aluminum monoxycarbide (#122) by PET-OMAD-S (machine-learned potential) -> volume 11.2 Å³/atom
Ga6N2SbAs3 (P1) by DFT (r2SCAN) -> density of states within about 0.4 eV of the Fermi level 0.049 states/eV per atom, shear modulus (Hill average) 53.10 GPa, Young's modulus (Hill average) 132.2 GPa, highest zone-centre vibration of the computed cell 592.1 cm⁻¹, energy of mixing from Ga3NAs2 and Ga3NSb2 in the Imm2 structure 18.76 meV/atom, Poisson's ratio (Hill average) 0.245
ordered AgBr0.5Cl0.5 (#65), at the lattice parameters of Na2BrCl by DFT (r2SCAN) -> static dielectric constant 8.1
Ge5C (#44) by r²SCAN-L -> volume 19.0 Å³/atom
Hf4C3N (#123) by DFT (PBEsol) -> formation energy -1.27 eV/atom
BiHgAs (#160) by RPA@r²SCAN (remark: doubtful: it includes the strain energy of another functional's geometry) -> formation energy 0.11 eV/atom
GaSb2BAs4 (#156) by hybrid DFT (HSE06) -> lowest optical phonon at the zone centre (negative if imaginary) -25.24 cm⁻¹
ordered TaGe0.25Si1.75 (#25) by DFT (LDA) -> formation energy -0.45 eV/atom
TaLu3O7 (#20) by SevenNet-l3i5 (machine-learned potential) -> lowest optical phonon at the zone centre (negative if imaginary) 58.11 cm⁻¹
Zn3Cd3SeTe5 (#156), pressurized to 1.5 GPa by PET-MAD-S 1.6 (machine-learned potential) -> volume 29.8 Å³/atom
CsSiH3 (P21/m) by DFT (r2SCAN) -> lowest optical phonon at the zone centre (negative if imaginary) 39.76 cm⁻¹
InCuZr6 (#200) by DFT (LDA) -> formation energy -0.17 eV/atom
Sn5SSe3Te (#160), at the lattice parameters of Ge5SSe3Te by TM -> density of states within about 0.2 eV of the Fermi level 0.185 states/eV per atom
AgGe2SiP4 (#42) by SOGGA -> formation energy 0.00 eV/atom
RuSi (R-3m) by DFT (PBEsol) -> volume 12.3 Å³/atom
AuScBa2O6 (#225) by vdW-DF3-opt1 (remark: without LO-TO splitting) -> highest zone-center phonon frequency 711 cm-1
TlAuBr4 (#12), -1.5% biaxial strain parallel to (010) by DFT (LDA) -> volume 28.8 Å³/atom
WMoTi4C4 (#6) by DFT (PBEsol) -> lowest optical phonon at the zone centre (negative if imaginary) 131.8 cm⁻¹
tantalum mononitride (#63) by DFT (r2SCAN) -> volume 10.7 Å³/atom; vs experiment: TaN (P6/mmm): volume = 11.31 Å³/atom (diffraction)
α-IrV by hybrid DFT (HSE06) -> density of states within about 0.2 eV of the Fermi level 0.149 states/eV per atom
AgAu2TeSe3Cl (Cm) by DFT (PBEsol) -> volume 25.5 Å³/atom
RhRbCs2F6 (#148) by DFT (PBEsol) -> elastic constant C44 19.59 GPa, highest zone-centre vibration of the computed cell 532.0 cm⁻¹, energy of mixing from Cs3RhF6 and Rb3RhF6 in the R-3 structure -19.46 meV/atom, Poisson's ratio (Hill average) 0.396, longitudinal speed of sound in a polycrystal 3.137 km/s, transverse speed of sound in a polycrystal 1.300 km/s
Ca2CdZn2Te5 (I-4m2) by hybrid DFT (HSE06) -> volume 35.9 Å³/atom
Ca2In3GaTe8 (Pm) by DFT (PBEsol) -> lowest optical phonon at the zone centre (negative if imaginary) 28.04 cm⁻¹